Within rSCAN, a 2D slab of Sn2S3 (space group P21/m, no. 11) (2L) is found to have an ionization potential of 5.76 eV. When Sn2S3 (Pnma) is measured, the ionisation energy is 4.66 eV (single crystal, XPS valence band edge and secondary electron cutoff).

Within r2SCAN meta-GGA, LaScO3(11-20) surface (space group P-6m2, no. 187) (film thickness 11.9 Å) is found to have an ionization potential of 5.06 eV.

Within vdW-DF2, tetragonal YNbO4(101) surface (film thickness 9.3 Å) is found to have an ionization potential of 5.92 eV.

Within MVS, the (11-20) surface of Y2CN2O2 (space group P-3m1) (3.7 Å film) is found to have an ionization potential of 5.52 eV.

Within HSE06 hybrid DFT, zinc-blende InP(110) surface (space group F-43m, no. 216) (film thickness 10.4 Å) is found to have an ionization potential of 5.61 eV. In experiments on it, the ionisation energy is 5.69 eV (zincblende, (110) face, 300 K, photoemission).

MgPb6S7(001) surface (space group C2/m, no. 12) (film thickness 9.1 Å) was studied in HSEsol, where its ionization potential equals 5.01 eV.

A 2D slab of SbSeO (space group C2, no. 5) (2L) was studied in rVV10, where its ionization potential equals 5.18 eV.

Within DFT (PBEsol), Ca2Ni3O8(110) surface (space group C2/m, no. 12) (film thickness 15.0 Å) is found to have an ionization potential of 5.15 eV.

Within r2SCAN+D4, the (100) surface of In5AsSb4 (space group I-4) (15.2 Å film) is found to have an ionization potential of 4.47 eV.

A 2D slab of PdGeS3 (space group Cmc21, no. 36) (3L) was studied in HSE06 hybrid DFT (remark: doubtful: the cell may not be fully relaxed), where its ionization potential equals 6.15 eV.

LaInOSe2(100) surface (space group P4/nmm, no. 129) (film thickness 8.2 Å) was studied in BLYP, where its ionization potential equals 4.18 eV.

Within HSE06 hybrid DFT, Ag2SnTe3(100) surface (space group Cmc21, no. 36) (film thickness 6.7 Å) is found to have an ionization potential of 5.68 eV.

The (101) surface of Cu2ZnBr4 (space group I-42m) (10.0 Å film) was studied in HSE06 hybrid DFT, where its ionization potential equals 6.61 eV.

Within HSE06 hybrid DFT, CsCaMnCl6(100) surface (space group C2, no. 5) (film thickness 10.4 Å) is found to have an ionization potential of 7.92 eV.

Within HISS, B2PAs(110) surface (space group I-42d, no. 122) (film thickness 8.2 Å) is found to have an ionization potential of 6.29 eV.

double perovskite LiLa2SbO6(010) surface (film thickness 8.6 Å) was studied in HSE06 hybrid DFT, where its ionization potential equals 6.47 eV.